Simulation summary

When CaThAs<sub>2</sub> (space group R-3m, No. 166) is calculated with r²SCAN+rVV10, the theoretical density is 6.43 g/cm^3, the E<sub>hull</sub> (compound itself excluded from the hull) is -54 meV/atom and the cohesive energy per atom is 5.27 eV atom⁻¹.
When BrCl<sub>6</sub> (space group P622, No. 177) is calculated with r²SCAN+rVV10, the net spin moment is 0.00 Bohr magnetons per atom.
We ran r²SCAN+rVV10 on RbN3 (space group P4/mmm) and found that its E<sub>f</sub> is -0.22 eV atom⁻¹. Measurements on RbN3 (I4/mcm) find a formation enthalpy of -0.4184 kJ/mol (298 K, tabulated standard enthalpy of formation).
We ran DFT (r2SCAN) on Pb<sub>2</sub>WO<sub>5</sub> (space group C2/m, No. 12) and found that its conduction-band effective mass is 0.93 m_0.
We ran r²SCAN, of the electrons alone, at long wavelengths on Sr4Sb2O (space group I4mm) and found that its refractive index is 2.674 and its optical anisotropy Δn is 0.084.
We ran r²SCAN+rVV10 on SrSc<sub>2</sub>Po<sub>4</sub> (space group P2/c, No. 13) and found that its V/N is 35.7 Å^3/atom.
We ran DFT (r2SCAN) on Chevrel phase LiMo<sub>6</sub>Se<sub>8</sub> and found that its theoretical density is 6.43 g/cm^3, its E<sub>hull</sub> (compound itself excluded from the hull) is 19 meV/atom, its cohesive energy per atom is 4.40 eV atom⁻¹ and its electronic DOS g(E<sub>F</sub>) is 0.59 per eV per atom.
We ran DFT (r2SCAN) on Fe<sub>3</sub>Ru<sub>4</sub>Ge (space group Im-3m, No. 229) and found that its E<sub>f</sub> is -0.09 eV atom⁻¹.
We ran DFT (r2SCAN) on NbBeSi (space group P4/nmm, No. 129) and found that its E<sub>f</sub> is -0.39 eV atom⁻¹.
When Fe2P-type Pd<sub>2</sub>Ge is calculated with DFT (r2SCAN), the width of the hyperbolic energy window is 0.00 eV, the CIELAB chroma C*<sub>ab</sub> is 5, the lightness L* is 81, the CIELAB a* is -5, the b* is 3 and the lowest plasma energy ħω_p over all polarisations is 4.56 eV.
We ran DFT (r2SCAN) on CaZnIn (space group P6<sub>3</sub>/mmc, No. 194) and found that its average 700–1350 nm optical absorption per particle volume for a small spherical nanoparticle in water is 3.6 μm² per μm³ and its average 400–700 nm optical absorption per particle volume for a small spherical nanoparticle in water is 26.0 μm² per μm³.
We ran an independent-particle absorption spectrum (r²SCAN, shifted to HSE06's gap) on As<sub>8</sub>O<sub>4</sub> (space group I-42m, No. 121) and found that its Δn at 589 nm is 0.005, its refractive index at a wavelength of 589 nm is 3.02 and its calculated absorption onset offset E<sub>onset</sub> − E<sub>g</sub> is 0.27 eV.
We ran r²SCAN+rVV10 on CoRuZnB<sub>2</sub> (space group Amm2, No. 38) and found that its theoretical density is 8.45 g/cm^3, its E<sub>hull</sub> (compound itself excluded from the hull) is 108 meV/atom, its cohesive energy per atom is 5.37 eV atom⁻¹ and its electronic DOS g(E<sub>F</sub>) is 0.35 per eV per atom.
We ran DFT (PBEsol) on Th3GeC2 (space group P63/mmc) (wavelength: 633, thickness: 10) and found that its lowest plasma energy ħω_p over all polarisations is 2.16 eV, its plasma frequency anisotropy ω<sub>p</sub>,mid/ω<sub>p</sub>,max along the principal axes is 1, its reflectance at 633 nm is 54 %, its plasmonic quality factor −ε<sub>1</sub>/ε<sub>2</sub> at 633 nm is 0.09, its lightness L* is 75 and its CIELAB a* is 4.
When Bi2O2S (space group Pnnm) is calculated with r²SCAN+rVV10 (remark: without LO-TO splitting), the maximum zone-center phonon frequency (no LO-TO splitting) is 545 1/cm.
We ran hybrid DFT (HSE06) on CuGaSi2As4 (space group P-42c) and found that its net spin moment is 0.00 Bohr magnetons per atom.